Computed values

Compound	Space group	System	Functional	Remark	Result	experimental value
ordered CaZr0.5Ti0.5O3	#123	-	SevenNet-0 (machine-learned potential)	-	enthalpy of formation -3.1 eV per atom	-
KIrS2	#166	-	LDA	-	enthalpy of formation -0.9 eV per atom	-
V4TaC5	I4/m	-	PBEsol	-	lowest zone-centre optic mode frequency (negative when imaginary) 201.1 cm⁻¹	-
TiCu2Al	#194	+1.5% biaxial strain in the (0001) plane	r²SCAN-L	-	mean atomic volume 14 Å³/atom	unstrained TiCu2Al (Fm-3m): volume = 13.66 Å³/atom (diffraction)
Cd5Cu	#65	at 4 GPa	r²SCAN	-	mean atomic volume 19 Å³/atom	-
Ti4IrCo	#123	-	r²SCAN	doubtful: it includes the strain energy of another functional's geometry	enthalpy of formation -0.5 eV per atom	-
NaPbSeF	#129	-	PBEsol	doubtful: the cell is unstable against strain in DFT	compression modulus 47 GPa	-
SnReTe4	P2/m	-	rev-vdW-DF2	-	D(E) averaged from about 0.2 eV below to about 0.2 eV above E_F 0.505 states/eV per atom	-
V2FeNi5	#65	on the lattice of V2FePt5	PBEsol+DMFT	-	maximum dynamically screened moment of a d shell in the paramagnetic state 2.350 Bohr magnetons; instantaneous d-shell moment (maximum over sites) 2.655 Bohr magnetons	-
ordered LaRhSi0.5Ge0.5N	#74	-	r²SCAN	-	calculated VBM–CBM gap 0.0 eV	-
RuN3O3Br	#186	on the lattice of FeN3O3Br	HISS	doubtful	directional harmonic mean hole mass ⟨1/m_h*⟩⁻¹ 2.138 m0	-
In5N2P2Sb	I-4m2	-	PBEsol	-	mean atomic volume 22 Å³/atom	-
CaAuAs	#187	-1.2% uniaxial strain along [1-100]	HSE06	-	D(E) averaged from about 0.2 eV below to about 0.2 eV above E_F 0.172 states/eV per atom; Fermi-surface average of v_F 5.885 10⁵ m/s	-
CoPt2	I4/mmm	on the lattice of CoCu2	LDA (VWN)	-	D(E) averaged from about 0.2 eV below to about 0.2 eV above E_F 1.044 states/eV per atom; Fermi-surface average of v_F 4.436 10⁵ m/s; spin polarization near the Fermi level -4.54 %; maximum site-projected spin moment 1.399 Bohr magnetons	-
CsTiI3	#194	+2% biaxial strain in the (10-10) plane	MACE-MPA-0 (machine-learned potential)	-	energy relative to the unstrained structure 2.462 meV/atom; avg. in-plane stress (+ = tension) 0.449 GPa	-
Ag2SnSe3	Cmc21	-	HSE06	-	calculated minimum direct band gap 0.731 eV	-
CH4N2Se	#26	on the lattice of CH4N2S	r²SCAN+D3(BJ)	doubtful: a control may not isolate what it is meant to, or may not be quite as described	CBM effective mass 1.36 m0	-
cubic perovskite SrFeO3	Pm-3m	-1% biaxial strain in the (001) plane	r²SCAN	-	net spin moment 0.8 μB per atom	unstrained SrFeO3 (Pm-3m): saturation moment per atom = 0.7 μB (in a saturating field, 4 K, pulsed-field magnetization along [111])
Ba3SrGe2O6	P-3m1	-	r²SCAN	-	mean atomic volume 19 Å³/atom	-
BeMg4Te5	I-4	-	r²SCAN	-	G_VRH 17.09 GPa; E_Hill 45.08 GPa; elastic stiffness coefficient c11 60.09 GPa; elastic stiffness coefficient c12 29.66 GPa; elastic stiffness coefficient c13 34.33 GPa	-
LiLuRhSb	#216	on the lattice of LiScRhSb	PBEsol	-	directional harmonic mean hole mass ⟨1/m_h*⟩⁻¹ 0.305 m0; G_VRH 71.72 GPa; E_Hill 184.9 GPa; elastic stiffness coefficient c11 209.4 GPa; elastic stiffness coefficient c12 114.5 GPa	-
In2Ga5PSb6	#160	at 0.5 GPa	r²SCAN	-	ΔV/V_0 -0.943 %	-
NaLaTi2O6	#123	-	PBEsol	-	mean atomic volume 12 Å³/atom	-
Li2MgSiS2Te2	C2	-	PBEsol	-	enthalpy of formation -0.9 eV per atom	-
ordered Sr0.2Ca0.8Ag	#123	-0.5% biaxial strain in the (001) plane	r²SCAN+SOC	-	D(E) averaged from about 0.2 eV below to about 0.2 eV above E_F 0.683 states/eV per atom	-
TiRhCo2	#123	-	WC	-	calculated VBM–CBM gap 0.0 eV	-
U2Nb	P6/mmm	-	LDA+SOC	-	D(E) averaged from about 0.2 eV below to about 0.2 eV above E_F 1.499 states/eV per atom; Fermi-surface average of v_F 2.030 10⁵ m/s	-
C6H6Se6	#14	on the lattice of C6H6S6	optPBE-vdW	-	directional harmonic mean hole mass ⟨1/m_h*⟩⁻¹ 1.398 m0	-
Hg4PbTe5	#166	-	HISS	doubtful	D(E) averaged from about 0.2 eV below to about 0.2 eV above E_F 0.322 states/eV per atom	-
Ti4TaCrC4	#156	-	HSE06	-	calculated VBM–CBM gap 0.0 eV	-
CO2	#136	-	r²SCAN+rVV10	-	mean atomic volume 13 Å³/atom	CO2 (Pa-3): volume = 14.82 Å³/atom (150 K, diffraction)
AgNi3Sn3	#8	-	r²SCAN	-	D(E) averaged from about 0.2 eV below to about 0.2 eV above E_F 0.430 states/eV per atom	-